r2SCAN gives cubic BeCd3S4 (P-43m, #215) a computed band gap of 2.17 eV. r2SCAN+rVV10 gives hexagonal LaIrSb (P63/mmc, #194) (on the lattice of LaNiSb) a computed band gap of 0.00 eV. HSE06 predicts that rhombohedral Pb2O3 (R-3, #148) has a computed band gap of 2.01 eV. GFN1-xTB (tight binding) predicts that Ge6SiC (R3m) (-1% uniaxial strain along [0001]) has a computed band gap of 0.00 eV. r2SCAN+D3(BJ) gives WSSe (P-3m1) a computed band gap of 0.97 eV. In experiments on WSSe (P3m1), the optical gap is 1.89 eV (film, 1 layer, 4 K, reflectance contrast and photoluminescence). evGW0@r2SCAN predicts that orthorhombic FeRu3Ga12 (Amm2, #38) has a computed band gap of 0.55 eV. HISS predicts that monoclinic Ag2BrI3 (Pm, #6) has a computed band gap of 0.00 eV. TM predicts that tetragonal La2NiC2 (I4/mmm, #139) has a computed band gap of 0.00 eV.